First-principles data

formula; symmetry; case; functional; remark; result; lab value
Au3Sc(0001); P6_3/mmc; d_slab = 7.2 Å; PBE; doubtful; average DOS within approximately ±0.2 eV of the Fermi level 0.661 states/eV per atom; -
HfTiSe2Te2; Pm; sheet, 1 layer; r²SCAN+rVV10; -; average DOS within approximately ±0.2 eV of the Fermi level 0.304 states/eV per atom; -
B2 RuTi(110); Pm-3m; d_slab = 12.9 Å; PBE; -; average DOS within approximately ±0.2 eV of the Fermi level 0.615 states/eV per atom; -
fcc nickel; -; -; PBEsol; -; "average DOS within approximately ±0.2 eV of the Fermi level 1.634 states/eV per atom; average vF 2.912 10⁵ m/s; spin polarisation in the vicinity of the Fermi level -79.17 %; largest atomic spin magnetic moment 0.659 Bohr magnetons"; ordered moment 0.62 μB (for Ni, neutron scattering)